At the DD-r2SCANH with spin-orbit coupling level, RbAs in P212121 shows a calculated band gap of 1.6 eV. According to HSEsol, AlTlSe₃ in Cc, monoclinic has an energy of formation of -0.6 eV per atom. At the DFT (r2SCAN) level, IrCeSi in Pnma, orthorhombic shows a largest atomic moment of 0.73 μB, a magnetisation of 0.00 T, a size of the spin polarisation at Fermi level of 0.0 % and a lead of parallel spins over the best other order of -6.9 meV per magnetic atom. According to DFT (r2SCAN), ordered CsI₀.₅Cl₀.₅O₂ in P4/mmm, tetragonal (spin polarization neglected) has a density of 4.99 g/cm³ and a cohesive energy of 2.94 eV/atom. According to DFT (r2SCAN), Ir₃OsYLa in R-3m, rhombohedral has an energy of formation of -0.6 eV per atom. At the DFT-PBE level, L10 IrTa shows a bulk modulus of 278 GPa. According to DFT-PBE, Ta₂HfNiO₈ in Cm, monoclinic has a largest atomic moment of 1.54 μB, a magnetisation of 0.00 T and a lead of parallel spins over the best other order of -1 meV per magnetic atom. According to r2SCAN+rVV10, ordered FrI₀.₅Br₂.₅ in P2₁/m, monoclinic has a net moment of 0.0 μB per atom. At the r2SCAN+rVV10 level, BiBO3 in Pna21 shows a volume of 12 Å³ per atom. In the lab, BiBO3 (P21/c) shows a volume of 13.07 Å³/atom (diffraction). At the PBEsol, Reuss's bound at 300 K level, Ba2AuBi in Fm-3m shows a Reuss bulk modulus at 300 K by PBEsol of 32.1 GPa. At the hybrid DFT (HSE06) level, TcBa₂O₄ in Pbam, orthorhombic shows a calculated least direct gap of 2.68 eV, a density of 6.47 g/cm³ and an energy above competing phases of 217 meV/atom. At the DFT (r2SCAN) level, PaRuH3 in Cmcm shows a largest atomic moment of 0.50 μB, a magnetisation of 0.18 T, a size of the spin polarisation at Fermi level of 35 % and a lead of parallel spins over the best other order of 11 meV per magnetic atom. At the DFT (r2SCAN) level, U2NiSi3 in P6/mmm shows a density of 9.20 g/cm³, an energy above competing phases of -17 meV/atom, a cohesive energy of 5.51 eV/atom and a states at Fermi level of 0.72 per eV per atom. According to DFT (r2SCAN), γ-zinc chloride has a calculated band gap of 4.5 eV. According to DFT (r2SCAN), Rh₄Mn₃V in Im-3m, cubic has a largest atomic moment of 3.87 μB, a magnetisation of 1.49 T, a size of the spin polarisation at Fermi level of 69 % and a lead of parallel spins over the best other order of 23 meV per magnetic atom. At the DFT-PBE level, RhCoTi₆ in Pm-3, cubic shows a volume of 15 Å³ per atom. According to DFT-PBE, Pd5In6 in P4/mmm has an energy of formation of -0.5 eV per atom. According to DFT-PBE, GdBO3 in Pbcm has a largest atomic moment of 6.79 μB, a magnetisation of 0.00 T and a lead of parallel spins over the best other order of -2 meV per magnetic atom. Experimentally, GdBO3 (C2/c) has a saturation moment per atom of 1.32 μB (powder, 2 K, magnetisation saturated in 9 T). At the DFT-PBEsol level, LaMnSi2 in Cmcm shows a density of 5.78 g/cm³ and a states at Fermi level of 0.40 per eV per atom. According to r2SCAN+rVV10, titanium oxyfluoride in P3₁21, trigonal has a density of 3.09 g/cm³, an energy above competing phases of -40 meV/atom and a cohesive energy of 5.97 eV/atom. Measurements on TiOF2 (cubic, Pm-3m) find a density of 3.09 g/cm³ (X-ray diffraction). At the DFT (r2SCAN) level, AgTlF₂ in P4/mmm, tetragonal shows an energy of formation of -1.5 eV per atom. According to r2SCAN+rVV10, thallium hafnium chloride in Fm-3m, cubic has a volume of 27 Å³ per atom. According to DFT-PBE, MgSnSb2 in I-42d has a density of 4.48 g/cm³, an energy above competing phases of 19 meV/atom and a cohesive energy of 2.66 eV/atom. At the hybrid DFT (HSE06) level, Mg₃NF₃ in Pm-3m, cubic shows a volume of 11 Å³ per atom. Measurements on Mg3NF3 (Pm-3m) find a volume of 10.71 Å³/atom (diffraction). According to r2SCAN+rVV10, Cs4SrSn3Se9 in R3 has a density of 4.72 g/cm³, an energy above competing phases of -14 meV/atom and a cohesive energy of 3.50 eV/atom. At the DFT (r2SCAN) level, Mn2Pd2Al in I4/mmm shows an energy of formation of -0.6 eV per atom. At the DFT-PBE level, Pt₂Ta in I4/mmm, tetragonal (spin polarization neglected) shows a bulk modulus of 250 GPa. At the hybrid DFT (HSE06) level, Cu₂LiSbS₄ in I-4, tetragonal shows an energy of formation of -0.5 eV per atom. At the DFT (r2SCAN) level, BeNi₄B in P4/mcc, tetragonal shows a volume of 9 Å³ per atom. According to DFT (r2SCAN), RhLiH in P4/mmm, tetragonal has a volume of 10 Å³ per atom. According to r2SCAN+U, TiKF₄ in P4/mmm, tetragonal has a density of 2.68 g/cm³ and an energy above competing phases of 76 meV/atom. At the hybrid DFT (HSE06) level, AgKF₂ in I4₁/amd, tetragonal shows a calculated band gap of 3.4 eV.